Calculated properties

Calculations on In<sub>4</sub>PTe<sub>3</sub> (Pm-3m) with GGA-PBEsol yield a N(E) within ~0.4 eV of E<sub>F</sub> of 0.318 states/eV per atom, a Hill-averaged shear modulus G<sub>H</sub> of 24.33 GPa, a Young's modulus (Voigt–Reuss–Hill average) of 63.66 GPa, a maximum zone-centre vibrational frequency of the computational cell of 150.0 cm⁻¹, a ν<sub>H</sub> of 0.308 and an aggregate compressional wave velocity V<sub>P</sub> of 3.611 km/s.
With GGA-PBEsol, we obtain for the strontium aluminum selenide SrAl<sub>2</sub>Se<sub>4</sub> (I422) a static dielectric constant of 10.
With optB86b-vdW, we obtain for the sodium indium bismuth iodide NaIn<sub>2</sub>BiI<sub>6</sub> (R3) a calculated lowest direct band-gap energy E<sub>dir</sub> of 2.076 eV.
Calculations on calcium monophosphide (P-6m2) with optB86b-vdW yield a V/N of 24 Å³ per atom.
Calculations on AgAuInAlS2Se2 (C2) with GGA-PBEsol yield a V/N of 24 Å³ per atom.
Calculations on AgAuCdSiS<sub>4</sub> (I-4) with HSE yield a maximum zone-centre vibrational frequency of the computational cell of 504.3 cm⁻¹.
With PET-MAD-S 1.6 (machine-learned potential), we obtain for the rubidium beryllium arsenide RbBe<sub>4</sub>As<sub>3</sub> (P4/mmm) a formation energy of -0.4 eV atom⁻¹.
Calculations on the gallium aluminum nitride Ga<sub>2</sub>AlN<sub>3</sub> (P3m1) (under uniaxial strain of +3% in the [0001] direction, other dimensions fixed) with r²SCAN yield an average nearest-neighbor distance ⟨d<sub>NN</sub>⟩ of 1.938 angstrom, a min. N–1NN distance of 1.921 angstrom and a distance from N to its farthest first-shell neighbor of 2.005 angstrom.
Calculations on L21 GdPd<sub>2</sub>In (+1% biaxial strain parallel to (001)) with GGA-PBEsol yield a V/N of 19 Å³ per atom. In the lab, unstrained GdPd2In (Fm-3m) shows a volume of 19.27 Å³/atom (diffraction).
With GGA-PBEsol, we obtain for the Mg-Y compound Mg<sub>5</sub>Y<sub>3</sub> (I4/mmm) (in the unit cell of Mg<sub>5</sub>Sc<sub>3</sub>) an electron-phonon resistivity at 300 K of 51 μΩ·cm.
With r2SCAN+SOC, we obtain for the Au-Cu-In compound AuCu<sub>4</sub>In (P3m1) a V/N of 15 Å³ per atom.
With PET-MAD-S 1.6 (machine-learned potential), we obtain for Mg2ZnO3 (I4/mmm) a V/N of 9 Å³ per atom.
Calculations on Na<sub>2</sub>Mg<sub>2</sub>SbAs (P4mm) (superlattice period 1 + 1) with GGA-PBEsol (remark: doubtful) yield a relative permittivity ε<sub>r</sub> (electronic contribution, averaged over directions) of 9.441 and a long-wavelength refractive index n<sub>∞</sub> averaged over polarisation directions of 3.073.
With r2SCAN+SOC, we obtain for Hf5TiS6 (P-62m) a V/N of 17 Å³ per atom.
Calculations on the yttrium indium selenide YInSe<sub>2</sub> (R3m) with GGA-PBEsol (remark: doubtful: it relaxed to a cell whose proportions differ from the given one's by over 8%) yield a formation energy of -1.3 eV atom⁻¹.
Calculations on the Au-Zn-Cu compound Au<sub>6</sub>Zn<sub>2</sub>Cu (P-1) with GGA-PBEsol yield a N(E) within ~0.4 eV of E<sub>F</sub> of 0.297 states/eV per atom and a maximum zone-centre vibrational frequency of the computational cell of 186.8 cm⁻¹.
Calculations on the tantalum niobium cobalt germanide Ta<sub>3</sub>NbCo<sub>4</sub>Ge<sub>4</sub> (P-43m) (-0.5% uniaxial strain parallel to [110]) with GGA-PBEsol yield an E<sub>strained</sub> − E<sub>unstrained</sub> of 0.329 meV per atom and a uniaxial normal stress (compression negative) of -1.407 GPa.
Calculations on Cu3Pt (Pm-3m) with MACE-MPA-0 (machine-learned potential) yield a maximum zone-centre vibrational frequency of the computational cell of 228.4 cm⁻¹.
Calculations on the V-Ni-Pt compound VNiPt<sub>2</sub> (P4/mmm) with r2SCAN+rVV10 yield a N(E) within ~0.2 eV of E<sub>F</sub> of 0.857 states/eV per atom, a Fermi velocity averaged over the Fermi surface of 2.695 10⁵ m/s, a spin polarization ratio near the Fermi energy of 87.85 % and a maximum local spin moment of 1.611 μB.
Calculations on the lanthanum aluminum silicide LaAl<sub>2</sub>Si<sub>2</sub> (P-3m1) (biaxially strained by +3% in the (0001) plane, cell otherwise fixed) with HISS yield a calculated band gap E<sub>g</sub> of 0.0 eV.
Calculations on the cesium potassium silver oxide CsKAg<sub>2</sub>O<sub>4</sub> (C2) with GGA-PBEsol yield a V/N of 22 Å³ per atom.
With LDA, we obtain for the nickel copper antimonide NiCuSb<sub>2</sub> (P-3m1) a N(E) within ~0.2 eV of E<sub>F</sub> of 0.370 states/eV per atom and a Fermi velocity averaged over the Fermi surface of 7.451 10⁵ m/s.
Calculations on AgSbO3 (C2/m) with r²SCAN yield a B<sub>0</sub> of 101 GPa.
Calculations on the sodium yttrium indium oxide Na<sub>2</sub>YInO<sub>4</sub> (P2/m) with optB86b-vdW yield a formation energy of -2.4 eV atom⁻¹.